Relaxed structures from a DFT study of Mo on Zn's site in ZnSe (F-43m)

They can include metastable forms and reference structures, such as a clean host or a free molecule. Learned potentials proposed many of the starting structures, and made any amorphous part.

A periodic cell (MoSe64Zn63, charge +1, atomic moments summing to 2.5 μB), relaxed in r2SCAN:
128
Lattice="-11.333 0 11.333 0 11.333 11.333 -11.333 11.333 0" pbc="T T T"
Zn -5.674 5.674 0.005
Zn -8.475 8.496 0.04
Zn -5.676 2.841 2.837
Zn -2.828 5.644 2.83
Zn -8.494 5.663 2.838
Zn -5.642 8.469 2.843
Zn -2.862 0.041 2.863
Zn -11.294 8.496 2.86
Zn -8.388 11.266 2.946
Zn -11.337 14.183 2.881
Se -4.247 4.24 4.25
Se -7.079 7.071 4.255
Se -9.902 9.905 4.284
Se -12.741 12.743 4.266
Zn -2.841 8.47 5.645
Zn -5.666 0.017 5.667
Zn -8.495 2.841 5.656
Zn -2.837 2.841 5.679
Zn -11.327 5.674 5.659
Zn -5.665 5.655 5.668
Zn -0.005 5.672 5.674
Zn -14.161 8.508 5.674
Zn -8.489 8.469 5.691
Zn -11.327 11.331 5.695
Zn -5.666 11.307 5.667
Zn -8.496 14.167 5.685
Se -7.083 4.24 7.086
Se -9.917 7.065 7.098
Se -4.252 7.072 7.081
Se -12.746 9.911 7.093
Se -7.085 9.904 7.089
Se -15.577 12.747 7.09
Se -9.912 12.75 7.093
Se -12.746 15.582 7.088
Zn -2.945 11.271 8.387
Zn -8.471 0.042 8.47
Zn -5.655 2.841 8.497
Zn -8.502 5.645 8.505
Zn -14.166 5.682 8.5
Zn -2.837 5.663 8.496
Zn -16.993 8.508 8.505
Zn -11.328 8.497 8.507
Zn -5.687 8.47 8.492
Zn -0.037 8.498 8.477
Zn -14.161 11.335 8.506
Zn -8.501 11.327 8.503
Zn -11.333 14.167 8.506
Zn -5.684 14.168 8.496
Zn -8.506 17.007 8.506
Se -9.927 4.213 9.929
Se -12.745 7.077 9.921
Se -7.095 7.066 9.919
Se -15.574 9.911 9.921
Se -9.916 9.914 9.918
Se -4.278 9.908 9.905
Se -18.401 12.743 9.925
Se -12.747 12.749 9.919
Se -7.09 12.751 9.914
Se -15.578 15.582 9.92
Se -9.916 15.585 9.917
Se -12.747 18.418 9.918
Mo -11.338 0.16 11.328
Zn -11.332 5.667 11.333
Zn -5.659 5.673 11.328
Zn -14.16 8.497 11.338
Zn -8.505 8.498 11.329
Zn -2.854 8.498 11.296
Zn -16.973 11.331 11.34
Zn -11.333 11.334 11.334
Zn -5.692 11.331 11.327
Zn -19.786 14.183 11.33
Zn -14.161 14.167 11.333
Zn -8.505 14.168 11.334
Zn -2.882 14.188 11.337
Zn -11.332 16.993 11.334
Se -12.736 4.213 12.739
Se -15.568 7.065 12.749
Se -9.919 7.077 12.746
Se -12.748 9.914 12.749
Se -7.091 9.912 12.747
Se -9.917 12.75 12.748
Se -4.263 12.744 12.742
Se -7.086 15.582 12.748
Se -15.574 18.432 12.746
Se -12.722 21.283 12.731
Se -18.383 9.905 12.764
Se -15.574 12.75 12.754
Se -18.404 15.588 12.762
Se -12.749 15.585 12.75
Se -9.916 18.418 12.751
Se -21.128 12.721 12.873
Zn -8.5 5.68 14.166
Zn -11.337 8.498 14.16
Zn -5.674 8.508 14.161
Zn -14.164 11.327 14.165
Zn -8.505 11.336 14.161
Zn -16.982 14.167 14.17
Zn -11.332 14.168 14.161
Zn -14.16 17.007 14.16
Se -12.746 7.065 15.57
Se -15.577 9.904 15.58
Se -9.919 9.912 15.574
Se -7.087 12.748 15.578
Se -18.379 12.765 15.62
Se -12.752 12.751 15.575
Se -21.236 15.589 15.596
Se -15.579 15.598 15.578
Se -9.918 15.582 15.58
Se -18.416 18.422 15.583
Se -12.747 18.43 15.576
Se -15.58 21.252 15.581
Zn -8.504 8.508 16.992
Zn -11.338 11.332 16.972
Zn -14.17 14.168 16.981
Zn -17 17.008 16.999
Se -12.761 9.907 18.386
Se -9.924 12.745 18.402
Se -15.62 12.767 18.379
Se -18.421 15.598 18.421
Se -12.764 15.592 18.401
Se -21.252 18.431 18.424
Se -15.584 18.423 18.416
Se -18.418 21.252 18.419
Zn -11.328 14.191 19.782
Se -12.877 12.739 21.119
Se -15.597 15.592 21.236
Se -18.423 18.431 21.253
Se -21.27 21.283 21.275

A periodic cell (MoSe27Zn26, charge +1, atomic moments summing to 2.5 μB), relaxed in r2SCAN:
54
Lattice="-8.4998 0 8.4998 0 8.4998 8.4998 -8.4998 8.4998 0" pbc="T T T"
Zn -5.637 5.66 0.031
Zn -5.664 2.849 2.83
Zn -2.82 5.637 2.824
Zn -2.87 0.049 2.871
Zn -8.465 5.655 2.867
Zn -5.592 8.424 2.909
Zn -8.517 11.345 2.868
Se -4.246 4.236 4.252
Se -7.078 7.065 4.286
Se -9.916 9.909 4.266
Zn -5.629 0.051 5.628
Zn -0.029 5.661 5.636
Zn -2.911 8.434 5.585
Zn -2.829 2.854 5.671
Zn -5.669 5.637 5.683
Zn -11.326 5.682 5.674
Zn -8.501 8.505 5.684
Zn -5.679 11.332 5.676
Se -7.095 4.214 7.097
Se -9.912 7.075 7.088
Se -4.27 7.07 7.087
Se -12.735 9.911 7.083
Se -7.086 9.915 7.089
Se -9.909 12.756 7.09
Mo -8.512 0.093 8.488
Zn -8.5 5.67 8.498
Zn -2.859 5.66 8.474
Zn -11.317 8.506 8.497
Zn -5.682 8.506 8.501
Zn -14.134 11.343 8.484
Zn -8.499 11.341 8.5
Zn -2.873 11.35 8.508
Se -9.902 4.213 9.901
Se -12.717 7.066 9.919
Se -7.086 7.075 9.911
Se -9.912 9.915 9.911
Se -4.258 9.909 9.916
Se -12.749 12.752 9.924
Se -7.083 12.751 9.915
Se -9.915 15.59 9.931
Se -15.491 9.876 10.012
Zn -5.676 5.681 11.322
Zn -8.498 8.506 11.313
Zn -11.325 11.331 11.319
Se -9.913 7.07 12.722
Se -12.754 9.939 12.745
Se -7.08 9.909 12.735
Se -9.931 12.757 12.742
Se -12.751 15.575 12.749
Se -15.573 12.753 12.751
Zn -8.485 11.353 14.12
Se -10.023 9.91 15.468
Se -12.756 12.757 15.57
Se -15.573 15.594 15.582

A periodic cell (MoSe27Zn26, charge +2, net moment 2 μB), relaxed in HSE06 with forces of up to 0.14 eV/Å left:
54
Lattice="-8.4998 0 8.4998 0 8.4998 8.4998 -8.4998 8.4998 0" pbc="T T T"
Zn -2.882 2.891 0.08
Zn -5.602 5.613 0.067
Zn -5.664 2.851 2.838
Zn -2.843 5.671 2.843
Zn -2.896 0.085 2.895
Zn -0.077 2.894 2.883
Zn -8.436 5.613 2.897
Zn -5.616 8.448 2.883
Se -4.249 4.249 4.251
Se -7.086 7.09 4.263
Se -9.909 9.912 4.269
Zn -5.604 0.085 5.603
Zn -8.425 2.89 5.619
Zn -0.067 5.614 5.602
Zn -2.882 8.446 5.619
Zn -2.836 2.85 5.661
Zn -11.315 5.685 5.684
Zn -5.658 5.671 5.655
Zn -8.499 8.505 5.691
Zn -5.682 11.322 5.683
Se -7.087 4.272 7.086
Se -9.914 7.086 7.085
Se -4.265 7.09 7.085
Se -12.729 9.913 7.089
Se -7.086 9.914 7.087
Se -9.909 12.738 7.09
Zn -5.616 2.894 8.42
Zn -2.898 5.614 8.429
Zn -8.5 5.7 8.499
Zn -11.308 8.505 8.501
Zn -5.692 8.506 8.498
Zn -8.5 11.317 8.5
Mo -8.491 16.935 8.508
Se -9.912 4.273 9.914
Se -12.735 7.09 9.915
Se -7.084 7.086 9.915
Se -15.609 9.905 9.886
Se -9.913 9.914 9.914
Se -4.27 9.913 9.912
Se -12.754 12.74 9.93
Se -7.089 12.738 9.911
Se -9.939 15.572 9.934
Zn -5.684 5.686 11.315
Zn -8.501 8.506 11.308
Zn -11.318 11.321 11.317
Se -9.912 7.091 12.737
Se -7.089 9.913 12.732
Se -15.567 12.74 12.745
Se -12.747 9.935 12.752
Se -9.931 12.738 12.757
Se -12.748 15.567 12.751
Se -9.88 9.893 15.625
Se -12.742 12.738 15.57
Se -15.561 15.572 15.564

A periodic cell (MoSe27Zn26), relaxed in HSE06:
54
Lattice="-8.4998 0 8.4998 0 8.4998 8.4998 -8.4998 8.4998 0" pbc="T T T"
Zn -5.652 5.658 0.005
Zn -2.837 0.001 2.837
Zn -5.665 2.835 2.835
Zn -8.495 5.657 2.848
Se -9.916 9.915 4.249
Se -4.248 4.247 4.251
Se -7.08 7.082 4.253
Zn -5.662 0.001 5.662
Zn -8.498 2.846 5.661
Zn -2.834 2.836 5.666
Zn -11.331 5.678 5.669
Zn -5.666 5.67 5.667
Zn -8.501 8.508 5.664
Zn -5.673 11.339 5.671
Se -7.082 4.251 7.084
Se -9.915 7.085 7.085
Se -4.251 7.082 7.083
Se -12.751 9.915 7.083
Se -7.084 9.914 7.085
Se -9.917 12.747 7.083
Zn -11.338 2.845 8.502
Zn -5.662 2.844 8.498
Zn -8.5 5.672 8.499
Zn -2.845 5.661 8.497
Zn -11.335 8.508 8.498
Zn -5.664 8.508 8.501
Zn -8.5 11.342 8.499
Mo -8.498 16.981 8.503
Se -9.916 4.251 9.918
Se -12.746 7.082 9.919
Se -7.084 7.085 9.916
Se -15.57 9.921 9.929
Se -9.914 9.914 9.915
Se -4.247 9.915 9.918
Se -12.752 12.747 9.919
Se -7.08 12.746 9.919
Se -9.924 15.562 9.928
Zn -8.501 2.845 11.338
Zn -11.332 5.671 11.334
Zn -5.669 5.678 11.33
Zn -14.151 8.502 11.348
Zn -8.499 8.508 11.335
Zn -11.329 11.339 11.326
Se -9.917 7.083 12.749
Se -15.579 12.747 12.747
Se -12.749 15.586 12.75
Se -12.749 9.934 12.751
Se -7.082 9.915 12.753
Se -9.921 12.747 12.753
Zn -8.503 5.66 14.154
Zn -11.347 8.503 14.153
Se -9.927 9.923 15.572
Se -12.746 12.747 15.58
Se -15.571 15.562 15.575

A periodic cell (MoSe27Zn26, charge -1, net moment 1 μB), relaxed in HSE06:
54
Lattice="-8.4998 0 8.4998 0 8.4998 8.4998 -8.4998 8.4998 0" pbc="T T T"
Zn -5.635 8.488 2.867
Se -9.916 9.907 4.243
Se -4.248 4.237 4.252
Se -7.076 7.064 4.26
Zn -2.87 8.474 5.628
Zn -5.675 5.653 5.684
Zn -8.497 8.505 5.655
Zn -11.331 11.324 5.671
Se -7.085 4.212 7.092
Se -9.913 7.077 7.087
Se -4.247 7.061 7.09
Se -12.76 9.906 7.083
Se -7.08 9.916 7.083
Se -9.918 12.747 7.08
Mo -8.529 0.153 8.474
Zn -8.501 5.65 8.499
Zn -11.346 8.505 8.502
Zn -5.655 8.505 8.497
Zn -14.157 11.32 8.546
Zn -8.499 11.354 8.501
Zn -11.296 14.192 8.536
Se -9.908 4.211 9.913
Se -12.744 7.065 9.922
Se -7.084 7.077 9.914
Se -9.918 9.916 9.919
Se -4.235 9.901 9.921
Se -7.075 12.744 9.926
Se -12.739 12.763 9.917
Se -9.853 15.612 9.874
Se -15.512 9.905 9.992
Zn -11.319 5.652 11.321
Zn -8.503 8.505 11.342
Zn -16.957 11.322 11.347
Zn -11.338 11.348 11.338
Zn -5.666 11.32 11.331
Zn -14.159 14.175 11.339
Zn -8.518 14.19 11.313
Zn -11.296 16.947 11.305
Se -9.912 7.06 12.747
Se -9.922 12.769 12.737
Se -12.748 9.932 12.751
Se -7.077 9.901 12.76
Se -15.579 12.764 12.76
Se -12.749 15.601 12.751
Zn -8.526 11.338 14.136
Zn -14.161 11.348 14.162
Zn -16.966 14.191 14.197
Zn -11.341 14.175 14.16
Zn -14.198 16.946 14.203
Se -10.023 9.956 15.467
Se -12.764 12.769 15.581
Se -15.633 15.613 15.644
Zn -11.357 11.335 16.966
Zn -14.193 14.192 16.979

A periodic cell (MoSe27Zn26, charge +4), relaxed in HSE06:
54
Lattice="-8.4998 0 8.4998 0 8.4998 8.4998 -8.4998 8.4998 0" pbc="T T T"
Zn -5.565 5.568 0.128
Zn -3.003 3.003 0.172
Zn -5.66 2.845 2.841
Zn -2.846 5.657 2.848
Zn -8.372 5.565 2.938
Zn -2.949 0.14 2.953
Zn -0.16 2.987 2.987
Zn -5.534 8.357 2.965
Se -4.247 4.235 4.253
Se -7.091 7.089 4.28
Se -9.895 9.893 4.284
Zn -5.545 0.141 5.548
Zn -8.331 2.997 5.503
Zn -2.992 8.342 5.508
Zn -0.129 5.564 5.562
Zn -2.836 2.844 5.662
Zn -11.305 5.706 5.694
Zn -5.652 5.657 5.653
Zn -8.49 8.495 5.721
Zn -5.705 11.312 5.7
Se -7.099 4.277 7.103
Se -9.912 7.086 7.088
Se -4.278 7.091 7.096
Se -12.715 9.893 7.103
Se -7.088 9.911 7.089
Se -9.899 12.718 7.1
Zn -5.512 2.986 8.339
Zn -2.937 5.564 8.37
Zn -8.5 5.731 8.499
Zn -11.279 8.495 8.509
Zn -5.723 8.499 8.492
Zn -8.498 11.287 8.502
Mo -8.488 16.941 8.511
Se -15.676 9.832 9.815
Se -9.897 4.277 9.9
Se -12.719 7.088 9.909
Se -7.086 7.086 9.914
Se -9.911 9.91 9.912
Se -4.28 9.892 9.899
Se -7.094 12.718 9.905
Se -9.885 15.634 9.879
Se -12.742 12.756 9.95
Zn -5.694 5.704 11.305
Zn -8.507 8.499 11.277
Zn -11.299 11.311 11.295
Se -9.904 7.091 12.721
Se -7.1 9.892 12.719
Se -12.755 9.967 12.745
Se -9.954 12.756 12.743
Se -12.748 15.555 12.75
Se -15.548 12.757 12.756
Se -12.759 12.759 15.545
Se -15.616 15.635 15.618
Se -9.798 9.806 15.709

A periodic cell (MoSe27Zn26, charge -2), relaxed in HSE06:
54
Lattice="-8.4998 0 8.4998 0 8.4998 8.4998 -8.4998 8.4998 0" pbc="T T T"
Zn -2.853 2.828 0.064
Zn -2.833 5.646 2.814
Se -7.075 7.062 4.239
Se -9.913 9.898 4.247
Se -4.25 4.22 4.251
Zn -8.427 2.828 5.646
Zn -2.852 8.333 5.647
Zn -8.49 8.484 5.646
Zn -5.683 5.646 5.672
Zn -11.328 11.313 5.675
Se -7.056 4.225 7.108
Se -4.267 7.005 7.117
Se -9.919 7.066 7.082
Se -12.757 9.897 7.088
Se -7.074 9.902 7.082
Se -9.912 12.733 7.088
Zn -8.507 5.641 8.494
Zn -11.355 8.484 8.509
Zn -5.655 8.49 8.498
Zn -8.491 11.342 8.509
Zn -14.195 11.264 8.582
Zn -11.267 14.184 8.581
Se -15.677 9.82 9.828
Se -9.809 15.684 9.784
Se -9.894 4.224 9.942
Se -12.764 7.064 9.924
Se -7.081 7.06 9.918
Se -9.92 9.902 9.925
Se -4.242 9.868 9.947
Se -12.738 12.724 9.935
Se -7.072 12.736 9.929
Zn -8.502 8.491 11.342
Zn -14.217 8.555 11.286
Zn -16.922 11.267 11.308
Zn -5.67 11.291 11.328
Zn -8.552 14.225 11.261
Zn -11.255 16.905 11.292
Zn -11.332 11.327 11.383
Zn -14.148 14.151 11.351
Se -9.884 7.005 12.729
Se -12.757 9.874 12.743
Se -9.886 12.768 12.731
Se -7.051 9.867 12.755
Se -15.564 12.724 12.762
Se -12.741 15.581 12.761
Zn -14.117 11.327 14.169
Zn -11.341 14.129 14.161
Zn -16.923 14.184 14.231
Zn -14.212 16.904 14.246
Se -10.241 10.156 15.25
Se -12.772 12.77 15.617
Se -15.725 15.687 15.692
Mo -8.818 8.831 16.688
Zn -14.245 14.229 16.947

A periodic cell (MoSe27Zn26, charge -2, net moment 4 μB), relaxed in HSE06 with forces of up to 0.19 eV/Å left:
54
Lattice="-8.4998 0 8.4998 0 8.4998 8.4998 -8.4998 8.4998 0" pbc="T T T"
Zn -2.832 5.634 2.811
Zn -5.654 8.447 2.846
Zn -8.495 11.316 2.84
Se -4.253 4.226 4.247
Se -7.096 7.047 4.252
Se -9.923 9.889 4.253
Zn -2.953 8.409 5.546
Zn -5.687 5.633 5.67
Zn -8.498 8.488 5.667
Zn -11.332 11.316 5.668
Se -7.092 4.212 7.089
Se -4.27 7.039 7.082
Se -9.917 7.061 7.083
Se -12.748 9.889 7.077
Se -7.078 9.902 7.084
Se -9.917 12.732 7.082
Mo -8.602 0.404 8.424
Zn -8.5 5.649 8.5
Zn -11.334 8.488 8.502
Zn -5.664 8.484 8.5
Zn -14.159 11.316 8.507
Zn -8.498 11.328 8.503
Zn -2.823 11.287 8.512
Zn -11.317 14.167 8.521
Se -9.911 4.213 9.908
Se -12.75 7.048 9.903
Se -7.081 7.059 9.92
Se -9.917 9.902 9.921
Se -4.255 9.887 9.929
Se -12.74 12.74 9.915
Se -7.086 12.75 9.913
Se -9.927 15.589 9.893
Se -15.456 9.973 10.044
Zn -8.501 8.483 11.336
Zn -11.329 11.339 11.344
Zn -5.674 11.325 11.323
Zn -14.161 14.145 11.34
Zn -8.544 14.189 11.294
Zn -11.321 16.957 11.321
Se -9.918 7.038 12.73
Se -12.793 9.926 12.707
Se -7.069 9.887 12.742
Se -9.901 12.749 12.737
Se -15.585 12.741 12.761
Se -12.745 15.554 12.758
Zn -14.155 11.341 14.172
Zn -8.485 11.295 14.165
Zn -11.334 14.129 14.169
Zn -16.976 14.171 14.185
Zn -14.182 16.957 14.18
Se -10.196 10.028 15.292
Se -12.762 12.747 15.604
Se -15.618 15.601 15.58
Zn -14.21 14.193 16.951

A periodic cell (MoSe27Zn26, charge +3, net moment 1 μB), relaxed in HSE06 with forces of up to 0.17 eV/Å left:
54
Lattice="-8.4998 0 8.4998 0 8.4998 8.4998 -8.4998 8.4998 0" pbc="T T T"
Zn -2.913 2.926 0.118
Zn -5.586 5.589 0.095
Zn -5.666 2.853 2.844
Zn -2.845 5.666 2.845
Zn -2.912 0.106 2.917
Zn -8.407 5.597 2.911
Zn -5.591 8.408 2.916
Zn -0.121 2.954 2.952
Se -4.247 4.244 4.252
Se -7.091 7.087 4.273
Se -9.898 9.903 4.279
Zn -8.37 2.966 5.536
Zn -5.588 0.107 5.585
Zn -0.096 5.591 5.583
Zn -2.914 8.402 5.579
Zn -2.831 2.852 5.657
Zn -11.318 5.698 5.693
Zn -5.654 5.665 5.654
Zn -8.492 8.501 5.709
Zn -5.68 11.311 5.698
Se -7.097 4.278 7.09
Se -9.916 7.088 7.087
Se -4.27 7.089 7.089
Se -12.724 9.908 7.089
Se -7.083 9.912 7.091
Se -9.9 12.727 7.093
Zn -5.59 2.921 8.386
Zn -2.913 5.589 8.403
Zn -8.501 5.718 8.499
Zn -11.302 8.503 8.502
Zn -5.7 8.504 8.498
Zn -8.498 11.301 8.501
Mo -8.492 16.937 8.508
Se -15.619 9.851 9.837
Se -9.9 4.278 9.912
Se -12.729 7.089 9.913
Se -7.082 7.087 9.914
Se -9.915 9.912 9.91
Se -4.273 9.907 9.913
Se -12.758 12.742 9.931
Se -7.095 12.728 9.91
Se -9.951 15.613 9.885
Zn -5.682 5.697 11.307
Zn -8.507 8.502 11.288
Zn -11.321 11.311 11.3
Se -9.905 7.088 12.727
Se -7.099 9.903 12.722
Se -9.956 12.754 12.738
Se -12.748 9.941 12.751
Se -15.544 12.75 12.759
Se -12.75 15.567 12.751
Se -12.739 12.741 15.568
Se -15.555 15.61 15.614
Se -9.868 9.832 15.682

A periodic cell (MoSe27Zn26, net moment 2 μB), relaxed in HSE06:
54
Lattice="-8.4998 0 8.4998 0 8.4998 8.4998 -8.4998 8.4998 0" pbc="T T T"
Zn -5.681 5.683 0.001
Zn -2.822 5.633 2.82
Zn -8.493 5.681 2.828
Zn -5.598 8.44 2.904
Zn -8.491 11.339 2.863
Se -4.247 4.231 4.253
Se -7.079 7.059 4.277
Se -9.915 9.905 4.255
Zn -2.902 8.44 5.594
Zn -5.674 5.633 5.684
Zn -11.334 5.683 5.666
Zn -8.496 8.502 5.672
Zn -11.329 11.332 5.673
Zn -5.671 11.342 5.671
Se -7.091 4.21 7.099
Se -9.912 7.078 7.091
Se -4.265 7.06 7.086
Se -12.749 9.906 7.085
Se -7.081 9.914 7.086
Se -9.911 12.749 7.087
Mo -8.507 0.208 8.492
Zn -8.499 5.66 8.5
Zn -11.332 8.503 8.503
Zn -5.666 8.504 8.499
Zn -14.141 11.334 8.521
Zn -8.498 11.342 8.501
Zn -2.866 11.342 8.482
Zn -11.316 14.183 8.502
Se -9.905 4.211 9.904
Se -12.73 7.058 9.918
Se -7.086 7.079 9.912
Se -9.914 9.915 9.916
Se -4.246 9.906 9.92
Se -7.083 12.75 9.918
Se -12.738 12.766 9.92
Se -9.867 15.606 9.88
Se -15.459 9.912 10.051
Zn -5.666 5.682 11.332
Zn -8.501 8.504 11.329
Zn -11.328 11.341 11.327
Zn -5.668 11.332 11.329
Zn -11.314 16.982 11.32
Se -9.916 7.06 12.727
Se -12.75 9.942 12.749
Se -7.08 9.906 12.749
Se -9.924 12.767 12.739
Se -15.577 12.764 12.759
Se -12.749 15.598 12.75
Zn -8.506 11.347 14.129
Zn -8.503 5.68 14.173
Zn -14.183 16.983 14.182
Se -10.053 9.937 15.437
Se -12.762 12.769 15.577
Se -15.627 15.606 15.623

A periodic cell (MoSe27Zn26, net moment 4 μB), relaxed in HSE06:
54
Lattice="-8.4998 0 8.4998 0 8.4998 8.4998 -8.4998 8.4998 0" pbc="T T T"
Zn -5.659 5.65 0.024
Zn -2.838 5.661 2.833
Zn -8.468 5.645 2.85
Zn -5.652 8.505 2.853
Se -9.908 9.902 4.246
Se -4.249 4.232 4.252
Se -7.07 7.077 4.253
Zn -8.5 2.878 5.635
Zn -0.032 5.643 5.648
Zn -11.334 5.684 5.667
Zn -5.661 5.661 5.669
Zn -8.492 8.497 5.667
Zn -11.344 11.307 5.662
Se -7.081 4.25 7.085
Se -9.913 7.084 7.087
Se -4.241 7.08 7.075
Se -12.762 9.9 7.095
Se -7.079 9.909 7.083
Se -9.924 12.718 7.077
Mo -8.496 0.047 8.5
Zn -11.357 2.873 8.493
Zn -5.643 2.871 8.507
Zn -2.841 5.649 8.475
Zn -8.499 5.671 8.5
Zn -11.336 8.496 8.507
Zn -5.663 8.498 8.493
Zn -8.499 11.327 8.5
Se -9.917 4.251 9.917
Se -12.755 7.079 9.926
Se -7.084 7.085 9.914
Se -9.918 9.909 9.919
Se -4.236 9.903 9.907
Se -7.074 12.719 9.925
Se -12.737 12.766 9.928
Se -9.911 15.502 9.925
Se -15.502 10.013 10.012
Zn -5.666 5.684 11.332
Zn -8.507 8.498 11.333
Zn -11.333 11.336 11.334
Zn -5.656 11.308 11.339
Zn -11.315 16.995 11.318
Zn -8.501 2.876 11.365
Se -9.927 7.078 12.749
Se -12.749 9.929 12.75
Se -9.928 12.767 12.739
Se -7.091 9.903 12.757
Se -15.569 12.766 12.76
Se -12.748 15.6 12.75
Zn -11.347 8.507 14.147
Zn -14.165 11.336 14.165
Zn -14.185 16.992 14.181
Se -9.996 10.014 15.492
Se -12.761 12.767 15.572
Se -15.588 15.498 15.573

A periodic cell (MoSe27Zn26, charge -1, net moment 3 μB), relaxed in HSE06 with forces of up to 0.15 eV/Å left:
54
Lattice="-8.4998 0 8.4998 0 8.4998 8.4998 -8.4998 8.4998 0" pbc="T T T"
Zn -5.652 8.495 2.846
Zn -0.005 2.857 2.856
Se -7.081 7.064 4.241
Se -9.918 9.893 4.234
Se -4.249 4.233 4.25
Zn -5.665 5.67 5.672
Zn -8.494 8.5 5.652
Zn -11.346 11.291 5.66
Zn -8.488 14.164 5.7
Se -7.081 4.245 7.085
Se -9.92 7.082 7.08
Se -4.229 7.066 7.085
Se -12.777 9.888 7.08
Se -7.072 9.908 7.077
Se -9.927 12.71 7.07
Mo -8.492 0.219 8.515
Zn -8.501 5.671 8.5
Zn -11.354 8.499 8.504
Zn -5.647 8.5 8.494
Zn -14.154 11.343 8.51
Zn -8.5 11.329 8.499
Zn -11.287 14.167 8.513
Zn -5.711 14.166 8.479
Se -9.917 4.248 9.915
Se -12.766 7.061 9.912
Se -7.078 7.083 9.919
Se -9.925 9.907 9.924
Se -4.227 9.893 9.918
Se -7.071 12.712 9.928
Se -12.735 12.768 9.911
Se -9.85 15.57 9.857
Se -15.477 10.026 10.051
Zn -11.334 5.67 11.325
Zn -8.506 8.499 11.349
Zn -11.342 11.346 11.342
Zn -5.657 11.293 11.34
Zn -14.155 14.173 11.343
Zn -8.509 14.167 11.295
Zn -11.272 16.93 11.275
Se -9.912 12.768 12.738
Se -12.74 15.611 12.742
Se -9.915 7.06 12.759
Se -12.748 9.915 12.754
Se -7.079 9.891 12.771
Se -15.584 12.769 12.763
Zn -8.505 11.346 14.15
Zn -11.336 8.499 14.153
Zn -14.158 11.349 14.158
Zn -11.346 14.171 14.156
Zn -14.224 16.913 14.217
Se -10.029 10.021 15.48
Se -12.762 12.768 15.587
Se -15.644 15.555 15.634
Zn -11.35 11.351 16.994

A periodic cell (MoSe27Zn26, charge -1, net moment 5 μB), relaxed in HSE06:
54
Lattice="-8.4998 0 8.4998 0 8.4998 8.4998 -8.4998 8.4998 0" pbc="T T T"
Zn -5.64 8.488 2.862
Se -4.249 4.237 4.249
Se -7.082 7.063 4.249
Se -9.916 9.905 4.243
Zn -2.857 8.491 5.642
Zn -5.671 5.662 5.673
Zn -8.496 8.499 5.655
Zn -11.336 11.314 5.667
Se -7.083 4.237 7.086
Se -9.913 7.08 7.086
Se -4.244 7.063 7.085
Se -12.76 9.904 7.085
Se -7.082 9.907 7.084
Se -9.922 12.734 7.078
Mo -8.49 0.203 8.503
Zn -8.501 5.66 8.5
Zn -11.346 8.498 8.503
Zn -5.653 8.499 8.495
Zn -14.158 11.339 8.513
Zn -8.5 11.336 8.499
Zn -11.311 14.172 8.519
Se -9.916 4.236 9.917
Se -12.755 7.064 9.917
Se -7.084 7.08 9.913
Se -9.917 9.907 9.916
Se -4.239 9.905 9.917
Se -7.077 12.735 9.922
Se -12.738 12.759 9.915
Se -9.94 15.541 9.945
Se -15.439 10.021 10.067
Zn -11.329 5.663 11.325
Zn -8.505 8.498 11.342
Zn -16.99 11.342 11.345
Zn -11.337 11.345 11.337
Zn -5.667 11.315 11.332
Zn -14.163 14.163 11.335
Zn -8.517 14.171 11.315
Zn -11.316 16.967 11.317
Se -9.915 12.757 12.741
Se -12.748 15.574 12.749
Se -9.917 7.064 12.753
Se -12.747 9.926 12.752
Se -7.084 9.904 12.757
Se -15.582 12.759 12.762
Zn -14.162 11.345 14.162
Zn -8.511 11.339 14.158
Zn -16.983 14.171 14.184
Zn -11.336 14.162 14.162
Zn -14.184 16.966 14.18
Se -10.055 10.017 15.444
Se -12.759 12.758 15.584
Se -15.555 15.538 15.554
Zn -11.342 11.34 16.986
Zn -14.186 14.171 16.98

A periodic cell (MoSe27Zn26, charge +1, net moment 1 μB), relaxed in HSE06:
54
Lattice="-8.4998 0 8.4998 0 8.4998 8.4998 -8.4998 8.4998 0" pbc="T T T"
Zn -2.851 2.863 0.03
Zn -5.626 5.639 0.034
Zn -5.667 2.848 2.835
Zn -2.838 5.674 2.836
Zn -2.865 0.047 2.861
Zn -0.042 2.873 2.859
Zn -8.468 5.647 2.865
Zn -5.64 8.483 2.862
Se -4.252 4.254 4.248
Se -7.088 7.092 4.254
Se -9.914 9.919 4.257
Zn -5.639 0.048 5.631
Zn -8.467 2.873 5.635
Zn -0.041 5.645 5.627
Zn -2.866 8.482 5.634
Zn -2.838 2.849 5.66
Zn -11.326 5.686 5.674
Zn -5.668 5.674 5.657
Zn -8.502 8.512 5.676
Zn -5.676 11.335 5.676
Se -7.091 4.264 7.081
Se -9.918 7.091 7.082
Se -4.263 7.09 7.077
Se -12.745 9.922 7.082
Se -7.086 9.92 7.084
Se -9.915 12.749 7.083
Zn -5.657 2.864 8.464
Zn -2.876 5.644 8.462
Zn -8.503 5.692 8.496
Zn -11.328 8.513 8.495
Zn -5.677 8.513 8.498
Zn -8.502 11.335 8.496
Mo -8.496 16.961 8.495
Se -9.914 4.265 9.913
Se -12.741 7.091 9.918
Se -7.086 7.091 9.912
Se -15.587 9.911 9.91
Se -9.917 9.92 9.91
Se -4.259 9.921 9.914
Se -12.761 12.747 9.917
Se -7.088 12.748 9.914
Se -9.946 15.575 9.918
Zn -5.679 5.686 11.318
Zn -8.503 8.513 11.316
Zn -11.33 11.336 11.315
Se -9.916 7.093 12.741
Se -12.751 9.938 12.747
Se -7.091 9.919 12.74
Se -15.575 12.75 12.747
Se -9.93 12.75 12.746
Se -12.751 15.582 12.747
Se -9.917 9.911 15.587
Se -12.742 12.746 15.575
Se -15.553 15.567 15.573
